ScNbO4 in C2/m by DFT (PBEsol) => calculated E_gap 3.26 eV [observed: ScNbO4 (monoclinic wolframite-type, P2/c): band gap 4.8 eV (powder, UV-vis diffuse reflectance)]
Cs2HgSe in #225 by DFT (r2SCAN) => calculated E_gap 2.02 eV
Au3PS4 in #215 by LDA+SOC => calculated E_gap 0.00 eV
ordered CuAlS1.5Te0.5 in #5, +2.25% (100) biaxial strain, out-of-plane dimension fixed by DFT (PBEsol) => calculated E_gap 1.01 eV
CaSb2S3O in Cm by DFT-LDA => calculated E_gap 1.33 eV
Zn4Cu2Ga in #139, using the Au4Cu2Ga cell parameters by r2SCAN-L => calculated E_gap 0.00 eV
NbSi4C2Ge3 in #44 by hybrid DFT (HSE06) => calculated E_gap 0.00 eV
Pb3SeTe2 in #164 by PBE0 => calculated E_gap 1.59 eV
RbAgNa2SeS in #44 by hybrid DFT (HSE06) => calculated E_gap 1.49 eV
high-pressure orthorhombic iron tetraphosphide by DD-RSH-CAM => calculated E_gap 1.67 eV [observed: FeP4 (monoclinic, P21/c): band gap 0.32 eV (300 K, thermal gap, twice the resistivity activation energy, resistivity vs temperature)]
rubidium iodide (RbI) in #194 by HSEsol => calculated E_gap 4.72 eV [observed: RbI (rocksalt, Fm-3m): band gap 6.1 eV]
Cs5ClI4 in Immm, on the lattice of Rb5ClI4 by mBJ => calculated E_gap 5.54 eV
Ba2ZnGe in #225, using the Ba2ZnSn cell parameters by HSE12+SOC (remark: doubtful) => calculated E_gap 0.26 eV
SnSSe in #11 by hybrid DFT (HSE06) => calculated E_gap 1.45 eV [observed: SnSSe (alloy, P-3m1): band gap 1.59 eV (nanostructure, diffuse reflectance)]
Sr2SSe in P4/mmm by hybrid DFT (HSE06) => calculated E_gap 3.26 eV
Sr2Sc2O5 in #12, under 10 GPa pressure by B1WC => calculated E_gap 4.66 eV
ordered Ta0.5Nb0.5Mo in #216 by DFT (r2SCAN) => calculated E_gap 0.00 eV
chalcopyrite CuGaS2 in I-42d by evGW0@PBEsol => calculated E_gap 1.88 eV [observed: band gap 2.5 eV (chalcopyrite)]
1T-stannic selenide, +1.5% [11-20]/[1-100] shear strain by HSE06+D3 => calculated E_gap 1.36 eV [observed: unstrained SnSe2 (P-3m1): band gap 1.21 eV (300 K, piezoreflectance)]
Ge2Si in #119, +1.5% [001]/[110] shear strain by hybrid DFT (HSE06) => calculated E_gap 1.00 eV
ScHfAl in #129, using the ScHfSn cell parameters by DFT (PBEsol) => calculated E_gap 0.00 eV
Hf4W in #87 by r2SCAN+SOC => calculated E_gap 0.00 eV
ordered SbP0.75As1.25Al in #8 by hybrid DFT (HSE06) => calculated E_gap 0.42 eV
ScGe2InSeS4 in #8 by evGW0@r2SCAN => calculated E_gap 0.64 eV